Q: What does HSE06+D3(BJ) give for C5H5NO3S (space group P21/c) (at a pressure of 2 GPa) (remark: doubtful)?
A: The directional harmonic mean hole mass ⟨1/mh*⟩⁻¹ is 5.572 mₑ.

In the lab, unstrained TaRu (P4/mmm) shows a volume of 15.79 Å³/atom (diffraction).
Task: estimate the SG4 result for TaRu (space group P4/mmm) (-1.5% uniaxial strain along [001]).
Answer: average volume per atom 15.5 Å^3/atom

Q: What does SevenNet-0 (machine-learned potential) give for FeAg3F7 (space group Cmmm) (+1.8% shear strain between [100] and [001])?
A: The E(ε) − E(0) is 0.160 meV atom⁻¹ and the τ_shear is 0.190 GPa.

Q: What does DFT (LDA) give for C16H6S6 (space group C2/c) (at a pressure of 3 GPa)?
A: The calculated band gap is 1.14 eV.

Task: estimate the rVV10 result for C9H9ClN2O2 (space group P-1) (+2.4% biaxial strain parallel to (001)).
Answer: directional harmonic mean hole mass ⟨1/mh*⟩⁻¹ 2.791 mₑ, E(ε) − E(0) 0.592 meV atom⁻¹ and mean biaxial stress (tension positive) 0.411 GPa

Q: What does MACE-MPA-0 (machine-learned potential) give for Co6Sn5Al (space group Cmmm) (+1.2% biaxial strain parallel to (010))?
A: The average volume per atom is 14.7 Å^3/atom.

Q: What does r²SCAN+rVV10 give for W2B3 (space group Cmcm)?
A: The density of electronic states g(E) within roughly 0.2 eV on either side of the Fermi level is 0.361 states/eV per atom.

Task: estimate the DFT-r2SCAN result for Ti2Rh2Co2ZnAl (space group P-4m2).
Answer: ΔHf -0.67 eV per atom

Q: What does HSEsol give for HfNbGaC (space group P-6m2)?
A: The density of electronic states g(E) within roughly 0.2 eV on either side of the Fermi level is 0.234 states/eV per atom.

Task: estimate the r²SCANh result for elpasolite cesium sodium indium chloride.
Answer: average volume per atom 29.4 Å^3/atom

Task: estimate the SevenNet-0 (machine-learned potential) result for RuNi3Cu3Al (space group R3m).
Answer: ΔHf -0.07 eV per atom

Task: estimate the RPA@r²SCAN result for NbZn2Co (space group P4/mmm) (remark: doubtful: it includes the strain energy of another functional's geometry).
Answer: ΔHf 0.02 eV per atom

Q: What does MACE-MPA-0 (machine-learned potential) give for Mn2Fe3Zn3 (space group Pmmm)?
A: The lowest ω_opt(Γ) (< 0 if imaginary) is 112.1 cm-1.

Q: What does optB86b-vdW give for SrBi4O6Br2 (space group I4/mmm) (remark: doubtful: it includes the strain energy of another functional's geometry)?
A: The ΔHf is -1.64 eV per atom.

Q: What does PET-MAD-S 1.6 (machine-learned potential) give for MgCd2Y3Au2Ag (space group Ama2)?
A: The ΔHf is -0.64 eV per atom.

Task: estimate the DFT-r2SCAN result for Sn3GeN2 (space group P63/mmc).
Answer: average volume per atom 17.0 Å^3/atom